{"compound": "Mg2TiGeO6", "space_group": "R3", "system": "Ga substituting for Ge, 1 in 4", "method": "DFT (r2SCAN)", "cell parameter a [Å]": 5.013, "c-axis length [Å]": 13.84, "mean dopant-site bond length (CN = 6) [Å]": 1.995, "lattice volume change on a per-atom basis [%]": 0.688}
{"compound": "ordered Sb2Se1.5Te1.5", "space_group": "P-1, #2", "system": "Si_Sb (site 1 of 2), site fraction 1/12", "method": "rVV10", "cell parameter a [Å]": 4.226, "unit-cell edge length b [Å]": 7.306, "c-axis length [Å]": 10.29, "mean dopant-site bond length (CN = 6) [Å]": 2.938, "lattice volume change on a per-atom basis [%]": -1.293}
{"compound": "ordered Ga1.5Al0.5O3", "space_group": "Cm, #8", "system": "Sn_Ga (site 1 of 3), 16.7% Sn-doped", "method": "DFT (PBE)", "cell parameter a [Å]": 12.56, "unit-cell edge length b [Å]": 3.101, "c-axis length [Å]": 5.949, "mean dopant-site bond length (CN = 6) [Å]": 2.151, "lattice volume change on a per-atom basis [%]": 6.104}
{"compound": "ScGe2SbTe5", "space_group": "P3m1, #156", "system": "Se_Te (next to 3 Sb), site fraction 1/20", "method": "rVV10", "cell parameter a [Å]": 4.271, "c-axis length [Å]": 17.25, "mean dopant-site bond length (CN = 3) [Å]": 2.833, "lattice volume change on a per-atom basis [%]": -0.757}
{"compound": "α-cristobalite silica", "method": "DFT (LDA)", "cell parameter a [Å]": 4.922, "c-axis length [Å]": 6.825, "lab value": "a = 4.96, c = 6.94 Å (α-cristobalite)"}
{"compound": "sodium germanate", "space_group": "Cm, #8", "method": "DFT (PBEsol)", "cell parameter a [Å]": 6.254, "unit-cell edge length b [Å]": 10.87, "c-axis length [Å]": 4.909}
{"compound": "K2Au3", "space_group": "Immm, #71", "method": "DFT (r2SCAN)", "cell parameter a [Å]": 4.905, "unit-cell edge length b [Å]": 5.498, "c-axis length [Å]": 10.04, "ρ_calc [g/cm³]": 8.211, "average nearest-neighbor distance [Å]": 2.992, "shortest interatomic distance [Å]": 2.705, "lab value": "a = 4.875, b = 5.454, c = 10.004 Å (single crystal, 291 K, single-crystal X-ray diffraction, on the paper's own axes)"}
{"compound": "Na6MgO4", "space_group": "P63mc, #186", "method": "DFT (PBE)", "cell parameter a [Å]": 7.667, "c-axis length [Å]": 5.925}
{"compound": "Cs2AgAlCl6", "space_group": "Fm-3m, #225", "system": "Sn_Al, site fraction 1/4", "method": "DFT (r2SCAN)", "cell parameter a [Å]": 10.35, "mean dopant-site bond length (CN = 6) [Å]": 2.610, "lattice volume change on a per-atom basis [%]": 3.412}
{"compound": "LaAu", "space_group": "Cmcm, #63", "method": "DFT (r2SCAN)", "cell parameter a [Å]": 3.989, "unit-cell edge length b [Å]": 11.52, "c-axis length [Å]": 4.815, "lab value": "a = 3.95, b = 11.2, c = 4.78 Å (on the paper's own axes)"}
{"compound": "Ti3AlN4", "space_group": "P3m1", "method": "DFT (PBEsol)", "cell parameter a [Å]": 3.200, "c-axis length [Å]": 10.41, "ρ_calc [g/cm³]": 4.076, "average nearest-neighbor distance [Å]": 1.933, "shortest interatomic distance [Å]": 1.910}
{"compound": "Cd3ZnS3Se", "space_group": "Ima2, #46", "method": "DFT (PBEsol)", "cell parameter a [Å]": 8.142, "unit-cell edge length b [Å]": 8.176, "c-axis length [Å]": 11.54}